Calculated properties

Task: estimate the DFT-r2SCAN result for orthorhombic ZrNb₂C₃ in Immm, orthorhombic.
Answer: volume 11.8 Å³/atom

Task: estimate the DFT-HSE06 result for monoclinic Sr₂O(CN₂) in C2/c, monoclinic.
Answer: calculated least direct gap 4.71 eV

Task: estimate the DFT-r2SCAN result for rhombohedral Zr₂MnFe₃ in R-3m, rhombohedral.
Answer: shear modulus 82 GPa and Young's modulus 205 GPa

Task: estimate the the RPA on a reaction (on r2SCAN's orbitals) result for orthorhombic La₃BiO₇ in Cmcm, orthorhombic.
Answer: mean voltage with Li down to 1.5 V by the RPA 2.14 V

Q: What does DFT-r2SCAN give for the (131) surface of ZrIr in Cmcm?
A: The work function is 4.08 eV.

Q: What does DFT-HSE06 give for monoclinic Sb₂(SO₃)₂(SO₄) in C2/c, monoclinic?
A: The calculated band gap is 5.05 eV.

Task: estimate the DFT-r2SCAN result for the (100) orthorhombic Mn₃Al₂Ge surface in Cmmm, orthorhombic.
Answer: surface energy 1.39 J/m2

Q: What does r2SCAN+U give for monoclinic BaZnCoF₇ in P2₁/c, monoclinic?
A: The formation energy is -2.94 eV/atom.

Task: estimate the DFT-r2SCAN result for tetragonal Mn₄Fe₂Ga₃ in I4/mmm, tetragonal.
Answer: shear modulus 39 GPa and Young's modulus 103 GPa

Task: estimate the r2SCAN+rVV10 result for the (31-1) surface of SnI2Br2 in C2/c.
Answer: surface energy 0.12 J/m2

Task: estimate the DFT-r2SCAN result for hexagonal TiMoN₂ in P6₃/mmc, hexagonal.
Answer: shear modulus 138 GPa and Young's modulus 363 GPa

Task: estimate the DFT-r2SCAN result for orthorhombic MgInGaO₄ in Imma, orthorhombic.
Answer: volume 11.3 Å³/atom

Task: estimate the DFT-PBEsol result for Fe5Co3 in Im-3m.
Answer: density 8.60 g/cm³, energy above competing phases -1 meV/atom and states at Fermi level 0.41 per eV per atom

Task: estimate the DFT-PBEsol result for TaAu4 in I4/mmm.
Answer: density 18.92 g/cm³, energy above competing phases -4 meV/atom and states at Fermi level 0.43 per eV per atom

Q: What does r2SCAN+U give for tetragonal Na₄CrO₅ in I4, tetragonal (remark: not an altermagnet)?
A: The spin polarisation of a current along its best direction is 0.00 %, the largest altermagnetic splitting is 0.00 eV and the mean altermagnetic splitting is 0.000 eV.

Q: What does DFT-r2SCAN give for orthorhombic La₂Cu₂Pb in Cmmm, orthorhombic?
A: The formation energy is -0.42 eV/atom.

Task: estimate the DFT-r2SCAN result for orthorhombic Fe₂Co₃Al in Cmmm, orthorhombic.
Answer: shear modulus 123 GPa and Young's modulus 307 GPa

Task: estimate the DFT-r2SCAN result for orthorhombic Co₁₃Pd₃ in Amm2, orthorhombic.
Answer: bulk modulus 206 GPa

Task: estimate the DFT-r2SCAN result for rhombohedral YHfN₂ in R-3m, rhombohedral.
Answer: density 9.52 g/cm³, energy above competing phases -17 meV/atom, cohesive energy 6.99 eV/atom and states at Fermi level 0.21 per eV per atom

Q: What does DFT-r2SCAN give for tetragonal Ce₂PbH₂ in I4/mmm, tetragonal?
A: The magnetic moment is 0.00 μB/atom.

Q: What does DFT-r2SCAN give for monoclinic MgAl₁₀O₁₆ in Cm, monoclinic?
A: The bulk modulus is 207 GPa.

Task: estimate the DD-r2SCANH with spin-orbit coupling result for monoclinic Sr₃Ge₄P₆ in P2₁/m, monoclinic.
Answer: calculated band gap 1.20 eV

Q: What does DFT-HSE06 give for double perovskite Ba₂NiWO₆?
A: The calculated least direct gap is 4.63 eV.
Experimentally, it has a band gap of 3.2 eV (powder, UV-visible diffuse reflectance).

Q: What does DFT-r2SCAN give for cubic CuAlCr₄S₈ in F-43m, cubic?
A: The volume is 17.5 Å³/atom.

Task: estimate the r2SCAN+U result for monoclinic RbFeSi₂O₆ in C2/c, monoclinic.
Answer: volume 11.9 Å³/atom

Task: estimate the the RPA on formation and cohesion (on r2SCAN's orbitals) result for triclinic Pd₃S₈ in P-1, triclinic.
Answer: formation energy by the RPA -0.16 eV per atom and cohesive energy by the RPA 3.13 eV per atom

Q: What does DFT-HSE06 give for Sr2(NO3)(OH)3 in P-62m?
A: The calculated band gap is 4.68 eV.

Q: What does DFT-r2SCAN give for rhombohedral Ba₂BiIrO₆ in R-3, rhombohedral?
A: The magnetic moment is 0.00 μB/atom.

Task: estimate the DFT-r2SCAN result for rhombohedral Y₂CTe in R-3m, rhombohedral.
Answer: volume 22.4 Å³/atom

Task: estimate the DFT-r2SCAN result for orthorhombic MnRhBi₃ in Cmmm, orthorhombic.
Answer: volume 25.9 Å³/atom

Q: What does DFT-HSE06 give for monoclinic Bi₂InSe₄I in C2/m, monoclinic?
A: The calculated least direct gap is 1.72 eV.

Task: estimate the DFT-r2SCAN result for tetragonal AgZn₂GaSe₄ in I-4, tetragonal.
Answer: bulk modulus 62 GPa